Simulation summary

When Mg3BN3 (P63/mmc) is measured, the volume is 12.46 Å³/atom (diffraction). At the LDA level, Mg3BN3 (magnesium boronitride) (P4/mmm) shows a volume of 10.5 Å³ per atom. According to r2SCAN, trigonal BaSi2 (P-3m1) (+1.2% uniaxial strain along [0001]) has a lowest optical phonon at the zone centre (negative if imaginary) of 135.3 cm⁻¹. At the r2SCAN level, epsilon-bismuth sesquioxide ((100)-plane biaxial strain: -1.5%) (remark: without LO-TO splitting) shows a highest zone-center phonon of 615 cm⁻¹. According to r2SCAN+rVV10, CaPb2I6 (C2/m) has a formation energy of -1.38 eV per atom. According to r2SCAN, In4S4TeSe (Imm2) (remark: doubtful) has a hole mass (harmonic mean over directions) of 3.022 m_e. At the PET-OMat-S (machine-learned potential) level, CdHgSTe (Cm) shows a volume of 31.3 Å³ per atom. In the lab, CuGaO2 (delafossite) shows an optical gap of 3.6 eV (direct absorption edge). At the HSE06 level, CuGaO2 (copper(I) gallium oxide) (C2/m) shows a calculated band gap of 2.43 eV. At the r2SCAN level, zinc blende magnesium telluride (uniaxial [110] strain of -1%) shows a lowest optical phonon at the zone centre (negative if imaginary) of 239.1 cm⁻¹, a mean lattice thermal conductivity at 300 K of 18.31 W/(m K) and a mean lattice thermal conductivity at 300 K with a single isotope of each element of 19.39 W/(m K). At the BLYP level, YAlF6 (Fm-3m) ((001)-plane biaxial strain: +3%) shows a lowest optical phonon at the zone centre (negative if imaginary) of 72.16 cm⁻¹, a mean electronic relative permittivity of 1.921, a long-wavelength refractive index (mean over directions) of 1.386 and a birefringence (extraordinary less ordinary index) of -0.006. According to WC, SrMgSe4 (I222) has a formation energy of -1.04 eV per atom. When CaZnSn (P63mc) is measured, the volume is 23.86 Å³/atom (diffraction). According to HSE06, CaZnSn (P6_3mc) has a volume of 23.9 Å³ per atom. At the AM05 level, HfRh3B (Pm-3m) shows a lowest optical phonon at the zone centre (negative if imaginary) of 107.9 cm⁻¹.